[PBEsol+D3(BJ)] Na2S [P63/mmc]: formation energy per atom = -1.1 eV atom⁻¹; vs experiment: Na2S (Fm-3m): formation enthalpy = -365 kJ/mol (298 K, thermochemical tables)
[PW91] HfZrTi2N4 [Cmme] (remark: doubtful: it includes the strain energy of another functional's geometry): formation energy per atom = -1.8 eV atom⁻¹
[SCAN] TaReS3Te [P3m1] (remark: doubtful: it includes the strain energy of another functional's geometry): formation energy per atom = -0.4 eV atom⁻¹
[DFT (PBEsol)] Sn2GeSi [C222]: formation energy per atom = 0.2 eV atom⁻¹
[DFT (PBE)] AgInSTe [I212121] (remark: doubtful: it includes the strain energy of another functional's geometry): formation energy per atom = -0.3 eV atom⁻¹
[DFT (PBE)] Tb2Cr15Ir2 [R-3m]: formation energy per atom = 0.2 eV atom⁻¹
[DFT (PBEsol)] MgPbS2 [R3m]: formation energy per atom = -0.8 eV atom⁻¹
[DFT-LDA] SbB3N4 [Pmm2] (remark: doubtful: it includes the strain energy of another functional's geometry): formation energy per atom = -0.2 eV atom⁻¹
[DFT-LDA] Hf2SiGe [Pmmm]: formation energy per atom = -0.5 eV atom⁻¹
[SevenNet-l3i5 (machine-learned potential)] Sc2HfSiO7 [Cm]: formation energy per atom = -3.3 eV atom⁻¹
[r2SCAN meta-GGA] BiTaO2Se2 [Cmmm] (remark: doubtful: it includes the strain energy of another functional's geometry): formation energy per atom = -1.2 eV atom⁻¹
[DFT (PBE)] MgCd2S2Se [P3m1]: formation energy per atom = -0.9 eV atom⁻¹